Simulation summary

With HSE06 hybrid DFT, we obtain for BaNb2O6 (space group P-3) a calculated band gap of 5.42 eV. Experiment gives BaNb2O6 (C2221) a band gap of 3.77 eV (powder, diffuse reflectance).
With r2SCAN meta-GGA, we obtain for Ag2ZnO2(100) surface (space group P4_12_12) an ionization potential of 4.94 eV.
With HSE06 hybrid DFT, we obtain for LiGaSe2 (space group P-4m2) a calculated band gap of 2.38 eV. When LiGaSe2 (Pna21) is measured, the band gap is 3.66 eV (at 80 K, from the optical absorption edge, on a single crystal).
With r2SCAN meta-GGA, we obtain for Mg2Cu3Ge (space group P4_132) a formation energy of -0.19 eV per atom.
With r2SCAN+U, we obtain for CuFe7Si4O16 (space group Pc) a volume of 10.9 Å³ per atom.
With r2SCAN meta-GGA, we obtain for Ba2Sr2HfZr3O12 (space group P2_1) a formation energy of -3.60 eV per atom.
Calculations on GaVI2Br (space group Cmcm) with r2SCAN+rVV10 yield a volume of 29.9 Å³ per atom.
With r2SCAN meta-GGA, we obtain for Y17Ga6CmO36 (space group Cm) a formation energy of -3.43 eV per atom.
Calculations on spinel CoIn2S4 with r2SCAN+rVV10 yield a net magnetic moment of 0.00 μB per atom.
With DFT (PBEsol), we obtain for Ca15PbHfO3(SeO3)15 (space group P1) a density of 4.38 g/cm³ and an energy above competing phases of 37 meV/atom.
Calculations on LiHoSn2Te4(100) surface (space group Cmmm) (against: TiO2) with r2SCAN meta-GGA (remark: about 0.5 eV less on a face of like energy; 4f levels left out) yield a semilocal ionisation energy of 4.22 eV and a semilocal electron affinity of 3.74 eV.
Calculations on Zn2Be8Se7S3 (space group P1) with G₀W₀@r2SCAN (with r2SCAN's spin-orbit coupling added) yield a calculated least direct gap by G0W0 with spin-orbit coupling of 4.27 eV and a calculated excess of the least direct gap over the band gap by G0W0 with spin-orbit coupling of 0.08 eV.
With r2SCAN meta-GGA, we obtain for Tc3FeAl8 (space group P4/mmm) a formation energy of -0.39 eV per atom.
Calculations on Co2Ir5Zn (space group P-6m2) with r2SCAN meta-GGA (remark: the magnetic order is undecided) yield a largest atomic moment of 2.17 μB, a magnetisation of 0.55 T, a size of the spin polarisation at Fermi level of 4 % and a lead of parallel spins over the best other order of 2 meV per magnetic atom.
Calculations on Zr2Nb2C3As (space group P6_3/mmc) with DFT (PBEsol) yield a formation energy of -0.83 eV per atom.
Calculations on the neutral point defect Va_{Ga} in Gd12Ga4O23 (space group Pm) (under gallium-rich conditions) with r2SCAN meta-GGA yield a formation energy of 1.64 eV.